Calculated properties

crystal & symmetry & experimental value & theory & cell volume per atom [A^3/atom] \\
\hline
orthorhombic barium copper chromium sulfide BaCuCrS3 & Cmcm, no. 63 & - & r²SCAN & 20.1 \\
orthorhombic sodium protactinium tungsten oxide NaPa2WO8 & Cmmm, no. 65 & - & r²SCAN & 14.0 \\
tetragonal lithium manganese arsenide LiMnAs & P4/nmm, no. 129 & volume = 18.72 Å³/atom (diffraction) & r²SCAN & 18.1 \\
orthorhombic intermetallic VRhIr2 & Ama2, no. 40 & - & r²SCAN & 13.7 \\
V5RuGe2 & P-4m2 & - & r²SCAN & 13.2 \\
cubic iron scandium fluoride FeScF6 & Fm-3m, no. 225 & - & r2SCAN+U & 15.4 \\
monoclinic barium strontium indium antimonide BaSr2In2Sb4 & C2/m, no. 12 & - & r2SCAN+rVV10 & 34.2 \\
orthorhombic intermetallic Ag5ZnGa2 & Pbam, no. 55 & - & r²SCAN & 16.6 \\